compound & space group & system & method & volume [Å³ per atom] & expt. \\
\hline
Ca2MgAsSb & Cmc21 & at 6 GPa & PET-OMAD-S (machine-learned potential) & 23.8 & - \\
orthorhombic Al₂In₂AsBi₃ & Pmm2 & - & PBEsol & 32.2 & - \\
4H-ZnS & P63mc & at 7.5 GPa & PBEsol & 17.8 & ZnS (4-layer polytype, P63mc) at ambient pressure: volume 19.81 Å³/atom (diffraction) \\
SrCa3Au4Sb4 & Fmm2 & - & r2SCAN & 26.9 & - \\
monoclinic Al₄N₂PSb & Pm & - & r2SCAN & 16.2 & - \\
hexagonal TiHf₂B₆ (titanium hafnium boride) & P6/mmm & - & PET-OMat-S (machine-learned potential) & 9.5 & - \\
monoclinic ordered FrRb₂I₀.₅Br₂.₅ & C2/m & - & r2SCAN & 46.4 & - \\
half-Heusler YNiSb & - & - & PET-MAD-S 1.6+D3(BJ) (machine-learned potential) & 20.7 & volume 20.96 Å³/atom (diffraction) \\
rhombohedral MgBiO₃ (magnesium bismuth oxide) & R3̄ & +1% biaxial strain in the (10-10) plane & HISS & 13.3 & - \\
rhombohedral BaAlGaB₂O₇ & R3 & +2.4% uniaxial strain along [11-20] & PET-OMat-S (machine-learned potential) & 15.8 & - \\
SrZn2SnGe & I4mm & - & LAK & 23.6 & - \\
Mn2CoGa & F-43m & +2.4% biaxial strain in the (001) plane & mBEEF & 12.8 & - \\
ScSnTe & P4/nmm & -0.5% biaxial strain in the (001) plane & PBEsol & 24.0 & - \\
orthorhombic La-Ir-In compound La₄IrIn₃ & Pmm2 & - & r2SCAN & 30.6 & - \\
tetragonal Sr-Pb-Bi compound SrPb₂Bi & P4/mmm & +1.6% biaxial strain in the (110) plane & HSE06 & 32.4 & - \\
rhombohedral CdGa₄As₄Te & R3m & - & optB88-vdW & 26.3 & - \\
LaPrSc2Pt4Zn2 & C222 & - & PET-OMat-S (machine-learned potential) & 21.0 & - \\
PbZn4Se3Te2 & R3m & - & PET-MAD-S 1.6 (machine-learned potential) & 27.5 & - \\
Ti2Au3 & C2/m & - & HSEsol & 16.4 & - \\
VTaO4 & I41md & - & r2SCAN+rVV10 & 11.0 & - \\
orthorhombic Mg₂CdS₂Se & Cmc2₁ & - & PBEsol & 24.3 & - \\
tetragonal Ir-Ag-Au-Sn compound Ir₂AgAuSn₈ & I4/mmm & - & r2SCAN+SOC & 23.2 & - \\
monoclinic ordered Hf₀.₅Zr₀.₅SeTe & Cm & -3% biaxial strain in the (100) plane & HSE06+D3(BJ) & 24.8 & - \\
monoclinic BaPb₂O₃ (barium lead oxide) & C2/c & - & r2SCAN & 21.8 & - \\